DFT results

Crystal  Space group  System  experiment  Functional  Remark  Result
tetragonal GaSc2YN4  I-4m2, no. 119  -  -  GGA-PBE  -  electron effective mass 0.27 m_e
trigonal ZnCdSSe  P3m1, no. 156  -1% isotropic strain within the (0001) plane  -  PET-OMat-S (machine-learned potential)  -  strain energy 1.582 meV/atom; average in-plane stress (tensile positive) -1.050 GPa
orthorhombic CoFeB  Ima2, no. 46  +1.5% isotropic strain within the (001) plane  -  MACE-MPA-0 (machine-learned potential)  -  mean atomic volume 9.0 Å3/atom
monoclinic Al8Cu3Rh  C2, no. 5  -1.2% isotropic strain within the (001) plane  -  DFT-LDA  -  longest center-to-vertex distance in the Al coordination polyhedron 3.285 Å; lattice strain Δd/d_0 of the (001) planes 1.750 %
β-Li2SO4  P21/c, no. 14  -2.25% axial strain in the [010] direction  -  MACE-MPA-0 (machine-learned potential)  -  strain energy 1.139 meV/atom; uniaxial stress (tension positive) -1.280 GPa
NbMo3S8  P-6m2  -  -  PBE+D3(BJ)  -  cell parameter a 3.186 Å; length of lattice vector c 23.98 Å; volumetric mass density 5.022 g/cm3; mean distance to the closest neighbouring atom 2.415 Å; shortest Nb nearest-neighbour distance 2.441 Å; longest center-to-vertex distance in the Nb coordination polyhedron 2.441 Å
orthorhombic B5N2P3  Imm2, no. 44  (010) in-plane biaxial strain of +3%, no out-of-plane cell relaxation  -  GGA-PBEsol  -  strain energy 26.51 meV/atom; average in-plane stress (tensile positive) 14.79 GPa
orthorhombic NiIr3O6  Cmmm, no. 65  -  -  r²SCAN  -  largest atomic spin magnetic moment 1.640 μ_B
tetragonal GeO2  I41/amd, no. 141  -  GeO2 (rutile, P42/mnm): band gap 4.6 eV (single crystal, spectroscopic ellipsometry)  GGA-PBE  -  theoretical min. direct gap 2.507 eV
tetragonal CdTi2  I4/mmm, no. 139  -  -  PET-OMat-S (machine-learned potential)  -  formation energy per atom -0.09 eV per atom
orthorhombic MoW2Si6  C222, no. 21  +0.5% isotropic strain within the (100) plane  -  GGA-PBEsol  -  strain energy 1.048 meV/atom; average in-plane stress (tensile positive) 2.601 GPa
tetragonal NbHfO4  I41/amd, no. 141  -  -  GGA-PBE  -  cell parameter a 5.030 Å; length of lattice vector c 10.11 Å; volumetric mass density 8.712 g/cm3; mean distance to the closest neighbouring atom 2.176 Å; shortest Hf nearest-neighbour distance 2.189 Å; longest center-to-vertex distance in the Hf coordination polyhedron 2.189 Å
rhombohedral AlMo  R-3m, no. 166  -  -  revPBE  -  mean atomic volume 15.8 Å3/atom
orthorhombic InTlPAs  Pmm2, no. 25  -  -  GGA-PBE  -  lowest zone-center optical phonon frequency (negative if imaginary) 39.77 1/cm
YTe  P-6m2  +1.5% biaxial strain in the (0001) plane  -  GGA-PBEsol  -  density of electronic states g(E) within roughly 0.2 eV on either side of the Fermi level 1.379 states/eV per atom; mean carrier speed at the Fermi energy 2.634 10⁵ m/s
L12 YPt3  Pm-3m  -  volume 16.84 Å³/atom (diffraction)  PET-OMat-S (machine-learned potential)  -  mean atomic volume 17.5 Å3/atom
hexagonal CoCu  P-6m2, no. 187  -  -  WC  doubtful: it includes the strain energy of another functional's geometry  formation energy per atom 0.18 eV per atom
tetragonal Hf3PbBa2O9  P4/mmm, no. 123  external pressure of 5 GPa  -  r²SCAN  -  mean atomic volume 13.9 Å3/atom
ZnSnSSe  -  nanosheet, at the lattice parameters of SnCdSSe  -  GGA-PBE  doubtful  electron affinity χ 4.27 eV
triclinic AlIn3As4  P1, no. 1  Cm-type order, 42% pairs of dissimilar atoms  -  DFT-LDA  doubtful: the gap is so narrow that the bands may be crossed or inverted  theoretical bandgap 0.12 eV
Ruddlesden-Popper ZrSr2O4  I4/mmm, no. 139  +1% [110] uniaxial strain, lateral dimensions fixed  -  SevenNet-l3i5 (machine-learned potential)  -  strain energy 0.944 meV/atom; uniaxial stress (tension positive) 1.878 GPa
monoclinic TiHf2S6  C2/m, no. 12  -1% isotropic strain within the (001) plane  -  r2SCAN+D3(BJ)  -  mean atomic volume 20.8 Å3/atom
cubic Pd  Fm-3m, no. 225  external pressure of 4.5 GPa  -  revPBE  -  density of electronic states g(E) within roughly 0.2 eV on either side of the Fermi level 2.133 states/eV per atom; mean carrier speed at the Fermi energy 2.944 10⁵ m/s
orthorhombic ZrCuKS3  Cmcm, no. 63  (100) in-plane biaxial strain of +2%, no out-of-plane cell relaxation  -  GGA-PBE  -  mean distance to the closest neighbouring atom 2.522 Å; shortest S nearest-neighbour distance 2.308 Å; longest center-to-vertex distance in the S coordination polyhedron 2.668 Å
In6AlN7  C2/m  -  -  SevenNet-l3i5 (machine-learned potential)  -  bulk modulus B 143 GPa
Bi3As5  R3m  at 2 GPa  -  GGA-PBEsol  -  cell parameter a 8.162 Å; length of lattice vector c 10.47 Å; volumetric mass density 8.260 g/cm3; mean distance to the closest neighbouring atom 2.661 Å; shortest Bi nearest-neighbour distance 2.793 Å; longest center-to-vertex distance in the Bi coordination polyhedron 3.084 Å
trigonal Zn4MgO5  P3m1, no. 156  -1% isotropic strain within the (0001) plane  -  MACE-MPA-0 (machine-learned potential)  -  mean atomic volume 12.2 Å3/atom
Se  Pm-3m  +3.6% biaxial strain in the (001) plane, other dimensions held  -  DFT-LDA  -  density of electronic states g(E) within roughly 0.2 eV on either side of the Fermi level 0.530 states/eV per atom
LiBr  -  nanosheet, biaxially strained in plane by +0.8%  -  PET-OMat-S (machine-learned potential)  -  strain energy 0.476 meV/atom; mean normal membrane stress (tension positive) 0.234 N/m
monoclinic Nb3ZrSi4  Pm, no. 6  -  -  PET-MAD-S 1.6 (machine-learned potential)  -  lowest zone-center optical phonon frequency (negative if imaginary) 149.4 1/cm
body-centered cubic Nb  -  external pressure of 6 GPa  -  SCAN  -  density of electronic states g(E) within roughly 0.2 eV on either side of the Fermi level 1.414 states/eV per atom; mean carrier speed at the Fermi energy 5.991 10⁵ m/s
tetragonal FeTa2Sc  P4/mmm, no. 123  -  -  GGA-PBE  -  density of electronic states g(E) within roughly 0.2 eV on either side of the Fermi level 0.917 states/eV per atom; mean carrier speed at the Fermi energy 3.283 10⁵ m/s; spin polarization around the Fermi energy 0.04 %; largest atomic spin magnetic moment 0.946 μ_B